Simulation summary

1. 1T-HfS2, biaxially strained by -3.6% in the (0001) plane, cell otherwise fixed: PBE+D3(BJ) E(ε) − E(0) 33.31 meV/atom, mean in-plane normal stress in the tension-positive convention -7.263 GPa
2. MoW2S9 in Cmmm, orthorhombic, at p = 4 GPa: PBE N(E) within ~0.4 eV of EF 0.634 states/eV per atom
3. ordered Mg0.2Zn0.8O in R-3m, rhombohedral: r2SCAN+D3(BJ) (remark: doubtful: it includes the strain energy of another functional's geometry) enthalpy of formation -1.89 eV per atom
4. ZrVP in Pnma, -0.5% biaxial strain in the (100) plane: PBEsol cell volume per atom 14.8 Å3/atom [experiment: unstrained ZrVP (Pnma): volume 15.39 Å³/atom (diffraction)]
5. Cd2HgS2Se in P3m1, trigonal, +1.6% equibiaxial strain in (0001): Stillinger-Weber (force field) (remark: without LO-TO splitting) ω_max(Γ) 362 cm-1
6. TiCu in R-3m, rhombohedral: EAM (force field) (remark: doubtful: it relaxed to a cell whose proportions differ from the given one's by over 8%) single-crystal elastic constant C44 32.59 GPa
7. shandite-type Ni3Sn2S2 in R-3m, rhombohedral, at p = 20 GPa: rev-vdW-DF2 N(E) within ~0.2 eV of EF 0.464 states/eV per atom
8. FeB-type MnB, +1% uniaxial strain parallel to [100]: PET-OMat-S (machine-learned potential) cell volume per atom 8.4 Å3/atom [experiment: unstrained MnB (Pnma): volume 8.58 Å³/atom (diffraction)]
9. Co4TaZrSi4 in C2/m, monoclinic: PBEsol cell volume per atom 12.8 Å3/atom
10. ordered WReS0.5Se3.5 in P3m1, trigonal: LDA (remark: doubtful) N(E) within ~0.4 eV of EF 0.406 states/eV per atom
11. ordered Zr0.5Ti0.5O2 in I-4m2, tetragonal, -3% equibiaxial strain in (001): rigid-ion Morse (force field) lowest zone-center optical phonon frequency (negative if imaginary) 222.7 cm-1
12. Ti2CoAl3 in P4mm, at 2.5 GPa: PET-MAD-S 1.6 (machine-learned potential) (remark: doubtful: it relaxed to a cell whose proportions differ from the given one's by over 8%) cell volume per atom 14.3 Å3/atom
13. Ta2W3 in C2/m, monoclinic: MACE-MPA-0 (machine-learned potential) arithmetic mean of the Voigt and Reuss shear moduli 108.3 GPa, isotropic Young's modulus in the Voigt–Reuss–Hill (VRH) scheme 290.6 GPa [experiment: Ta0.4W0.6 (alloy, Im-3m): Young's modulus 290 GPa (polycrystal, powder metallurgy, read from smoothed curve)]
14. HfRu2N3 in P-3m1: PBEsol N(E) within ~0.2 eV of EF 0.652 states/eV per atom
15. ZrOS in P213, +1.5% uniaxial strain along [111]: PET-MAD-S 1.6 (machine-learned potential) cell volume per atom 15.7 Å3/atom [experiment: unstrained ZrOS (P213): volume 15.40 Å³/atom (diffraction)]
16. Ba2CoZnS4 in P4/mmm, tetragonal: PBEsol cell volume per atom 26.3 Å3/atom
17. PdCuCoSn in P3m1, trigonal: PET-OMat-S (machine-learned potential) single-crystal elastic constant C44 29.29 GPa, VRH Poisson's ratio 0.441, longitudinal acoustic velocity (polycrystalline average) 3.660 km s⁻¹, aggregate shear-wave velocity VS 1.190 km s⁻¹, θD^el 157.7 K
18. Y2ScGaAlN5 in Cm, +1.5% uniaxial strain along [100]: PET-OMAD-S (machine-learned potential) cell volume per atom 11.8 Å3/atom
19. Ru2CoPtSi8 in P4mm, tetragonal: MACE-MPA-0 (machine-learned potential) bulk modulus K 166 GPa
20. Cu2ScGaO4 in P-3m1, trigonal: BLYP arithmetic mean of the Voigt and Reuss shear moduli 49.17 GPa, isotropic Young's modulus in the Voigt–Reuss–Hill (VRH) scheme 130.6 GPa, single-crystal elastic constant C11 180.0 GPa, single-crystal elastic constant C12 64.89 GPa, single-crystal elastic constant C13 85.48 GPa
21. wurtzite AlP in P63mc: PBEsol calculated band gap Eg 1.82 eV [experiment: AlP (sphalerite, F-43m): band gap 2.5 eV (298 K)]
22. ordered Mg0.5Zn0.5HfO3 in R3, rhombohedral: PBEsol crystal density 7.876 g/cm^3, mean nearest-neighbor separation 2.031 Å, lattice parameter along the a axis 5.311 Å, avg. NN distance at the Hf site (6 neighbors) 2.092 Å
23. AlB3N2P2 in Cm, monoclinic: GFN1-xTB (tight binding) electron effective mass 0.32 m_e
24. ordered Cs0.75Rb1.25O in Cm, monoclinic, ordered Cm structure with 42% unlike-atom pairs: SevenNet-0 (machine-learned potential) (remark: doubtful: it relaxed to a cell whose proportions differ from the given one's by over 8%) energy difference ΔE with respect to the Cm arrangement having 58% dissimilar-atom pairs 0.168 meV/atom